First-principles data

According to r2SCAN+U, BiMnAlO5 [#55] has a maximum spin moment within an atomic sphere of 2.58 Bohr magnetons and an energy by which the best altermagnetic configuration is favored over the best non-altermagnetic one of -7.0 meV per magnetic atom.

According to r2SCAN+U+rVV10, Cs3V2Cl9 [#194] has a maximum spin moment within an atomic sphere of 1.71 Bohr magnetons, a mean spin-splitting energy over the uppermost 1 eV of the occupied bands of 0.000 eV, a splitting between spin-up and spin-down bands averaged over the bottom 1 eV of empty states of 0.00 eV and an energy by which the best altermagnetic configuration is favored over the best non-altermagnetic one of -0.1 meV per magnetic atom.

At the r2SCAN level, TiMn4Pd15 [#123] shows a maximum spin moment within an atomic sphere of 4.18 Bohr magnetons.

At the r2SCAN+U level, huebnerite MnWO4 shows a maximum spin moment within an atomic sphere of 4.18 Bohr magnetons. Experimentally, it has an ordered moment of 4.6 μB (for Mn, at a low temperature, by neutron powder diffraction, on a polycrystal).